Calculated properties

We ran DFT-HSE06 on mercury monoxide (HgO) (P3_221) and found that its calculated band gap is 2.42 eV. In the lab, HgO (Pnma) shows a band gap of 2.2 eV (at an unstated temperature).

We ran DFT-PBE on ottemannite (ditin trisulfide) and found that its calculated band gap is 0.79 eV. Experiment gives Sn2S3 (Pnma) a band gap of 1.1 eV (single crystal, XPS and inverse photoemission).

We ran DFT-r2SCAN on lithium nickel dioxide (LiNiO2) (P2/c) and found that its calculated band gap is 0.67 eV. In experiments on LiNiO2 (R-3m), the band gap is 0.4 eV (powder).

We ran DFT-HSE06 on Ho(OH)2Cl (P2_1/m) (remark: 4f levels left out) and found that its calculated band gap is 6.21 eV.

We ran r2SCAN+rVV10 on copper tetraiodomercurate (Cu2HgI4) (I-42m) and found that its calculated band gap is 0.77 eV.

When PbThCl6 (R-3) is calculated with DFT-PBE, the calculated band gap is 4.10 eV.

We ran DD-r2SCANH with spin-orbit coupling on Cs3ZnBr5 (I4/mcm) and found that its calculated band gap is 6.62 eV.

We ran DFT-HSE06 on FeGe4P4 (P1) and found that its calculated band gap is 1.69 eV.

When FeCoP3Se (P-1) is calculated with DFT-HSE06, the calculated band gap is 0.69 eV.

We ran r2SCANh on Na2LiAs (P6_3/mmc) and found that its calculated band gap is 1.45 eV.

When Na3Al3Sb4 (I-43d) (start: r²SCAN) is calculated with GW (G₀W₀@r2SCAN), the calculated band gap is 0.99 eV.

We ran HSEsol on K7I5 (C2/m) and found that its calculated band gap is 0.90 eV.

When CoTaO4 (I4_1md) is calculated with DFT-PBE, the calculated band gap is 0.61 eV.

When KAuTe2 (P2/c) is calculated with HSEsol, the calculated band gap is 0.57 eV.

When CdRh2Se4 (Fd-3m) is calculated with DD-r2SCANH with spin-orbit coupling, the calculated band gap is 0.99 eV.

When La3AuO6 (P2/m) is calculated with DFT-r2SCAN, the calculated band gap is 2.19 eV.

When RbPH2 (P2_1/m) is calculated with DFT-r2SCAN, the calculated band gap is 2.54 eV.

We ran DFT-HSE06 on LiYCu2P2 (P-3m1) and found that its calculated band gap is 0.00 eV.

We ran an optimally tuned hybrid with spin-orbit coupling on RbNaGa2H4 (P2_1/m) and found that its calculated band gap is 2.40 eV.

We ran G0W0 with spin-orbit coupling on indium monoiodide (InI) (Cmcm) and found that its calculated band gap is 1.87 eV.

When Ca16Pd3SnO24 (P2/m) is calculated with DFT-r2SCAN, the calculated band gap is 1.93 eV.

When K3BaFeO3 (Cmcm) is calculated with DFT-r2SCAN, the calculated band gap is 1.34 eV.

We ran DFT-HSE06 on NaLiCu2Te2 (P4mm) and found that its calculated band gap is 1.87 eV.

When LiYb2In3 (P3m1) is calculated with DFT-r2SCAN, the calculated band gap is 0.00 eV.